DFT (PBEsol) run on Ni6SiS2 (space group I4mm) finished: N(E) within ~0.2 eV of EF = 0.565 states/eV per atom
r2SCAN meta-GGA run on MgCdCl4, sheet, +4% uniaxial strain in its plane, at right angles to a shortest lattice vector, other dimensions held finished: ionization energy = 8.25 eV
MACE-MPA-0 (machine-learned potential) run on Zn4MgO5 (space group R-3m), ε_biax = -0.5% in the (0001) plane finished: E(ε) − E(0) = 0.521 meV per atom, mean in-plane stress (negative in compression) = -1.672 GPa
GFN1-xTB (tight binding) run on WZ InP finished: mean atomic volume = 26.7 Å^3/atom; vs lab value: InP (F-43m): volume 25.27 Å³/atom (diffraction)
PET-OMat-S (machine-learned potential) run on SnGeSe2 (space group Cm) (remark: doubtful: it includes the strain energy of another functional's geometry) finished: E_form = -0.32 eV per atom
EAM (force field) run on Co5Pd (space group P-6m2) finished: mean atomic volume = 11.9 Å^3/atom
DFT (PBEsol) run on PtPd (space group Pm-3m), on the lattice of CoPd finished: N(E) within ~0.2 eV of EF = 0.895 states/eV per atom, mean Fermi velocity ⟨vF⟩ = 6.265 10⁵ m/s
PBE+D3(BJ) run on sphalerite (ZnS), ε_biax = +3% in the (001) plane, all other strains zero finished: calculated min. direct gap = 1.868 eV; vs lab value: unstrained ZnS (zincblende, F-43m): band gap 3.8 eV (direct)
EAM (force field) run on CoPd2Pt (space group Cm) finished: lowest Γ-point phonon frequency excluding acoustic modes (imaginary reported as negative) = 96.26 cm-1
DFT (PBE) run on Hf2BiKO6 (space group Fm-3m) finished: mean atomic volume = 14.2 Å^3/atom
PET-OMat-S+D3(BJ) (machine-learned potential) run on Ga3InSb4 (space group P-4m2) finished: compression modulus = 48 GPa
DFT (PBE) run on TaTiO4 (space group Pmn21) finished: mean atomic volume = 11.5 Å^3/atom
PW91 run on SnNbSr2O6 (space group P4/mmm) finished: compression modulus = 113 GPa
GFN1-xTB (tight binding) run on AlGa3As3Sb (space group Cm), under uniaxial strain of -1.6% in the [001] direction finished: mean atomic volume = 24.4 Å^3/atom
PW91 run on In2TeS (space group P4/mmm) (remark: doubtful) finished: mean Fermi velocity ⟨vF⟩ = 7.043 10⁵ m/s
SevenNet-l3i5 (machine-learned potential) run on BiCaNa3Se4 (space group P-43m) finished: E_form = -0.85 eV per atom
r2SCAN+D3(BJ) run on Ga4Se3S (space group P3m1), +1.2% shear deformation between [11-20] and [0001] finished: CBM effective mass = 0.20 mₑ
PET-OMat-S (machine-learned potential) run on LiFePO4 (space group Pnma), +1% biaxial strain in the (001) plane finished: mean atomic volume = 10.9 Å^3/atom; vs lab value: unstrained LiFePO4 (Pnma): volume 10.41 Å³/atom (293 K, diffraction)
DFT (PBE) run on Mg2YB6 (space group Cmmm) finished: E_form = -0.28 eV per atom
DFT (PBEsol) run on PbGe7 (space group P3m1) finished: density ρ = 5.963 g/cm3, average nearest-neighbour interatomic distance = 2.492 Å, unit-cell parameter a = 4.107 Å, c = 13.64 Å, avg. NN distance at the Pb site (4 neighbors) = 2.660 Å
r2SCAN meta-GGA run on BaSr3Al2Nb2O12 (space group I4mm) finished: calculated band-gap energy = 0.82 eV
DFT (PBE) run on GdGaO3 (space group C2/m) finished: maximum local spin moment = 6.769 Bohr magnetons
PET-MAD-S 1.6 (machine-learned potential) run on AlB2N3 (space group Fmm2) (remark: doubtful: it includes the strain energy of another functional's geometry) finished: E_form = -1.07 eV per atom
MACE-MPA-0 (machine-learned potential) run on AgCu2Br3 (space group Cmcm) finished: E_form = -0.34 eV per atom